Computed values

Crystal  Symmetry  Case  Functional  Calculated E$_g$^dir [eV]  lab value
zincblende boron phosphide  F$\bar{4}$3m, no. 216  P = 3 GPa  GLLB-SC  4.122  BP (F-43m): smallest direct gap = 4.25 eV (film, photo- and electroreflectance)
aluminum gallium nitride Al$_3$GaN$_4$  P$\bar{4}$m2, no. 115  -  optB88-vdW  3.556  Al0.75Ga0.25N (alloy, wurtzite, P63mc): band gap = 5.25 eV (film, 300 K, deep-UV photoluminescence)
Ba2CuO2I  R-3m  -  HSE  3.759  -
rocksalt calcium selenide  Fm$\bar{3}$m, no. 225  -  HSE  4.024  smallest direct gap = 4.9 eV (at an unstated temperature)
inverse perovskite potassium auride oxide  -  -1.5% biaxial strain parallel to (001)  r²SCAN  0.706  -
cubic cesium germanium tribromide  Pm$\bar{3}$m, no. 221  with the lattice vectors of CsCdBr$_3$  HSE06@PBE  0.860  -
scandium aluminum nitride ScAlN$_2$  P$\bar{4}$m2, no. 115  +0.75% biaxial strain parallel to (100)  HSEsol  4.173  -
rock-salt PbSe  Fm-3m  +3% uniaxial strain along [001]  GGA-PBEsol  0.223  unstrained PbSe (rocksalt, Fm-3m): smallest direct gap = 0.29 eV (300 K, direct)
cubic zinc(II) selenide  -  (001) in-plane biaxial strain of +2%, no out-of-plane cell relaxation  LDA (VWN)  0.909  unstrained ZnSe (sphalerite, F-43m): band gap = 2.58 eV (at Γ)
CuAu-I AlGaAs$_2$  -  [001] axis strained uniaxially by -3.6%  r²SCAN  1.399  -
rhombohedral yttrium oxyfluoride  -  P = 10 GPa  HSE  6.857  YOF (R-3m) at ambient pressure: band gap = 7.2 eV (powder)
lutetium copper sulfide LuCuS$_2$  P3m1, no. 156  -  HSE  3.175  -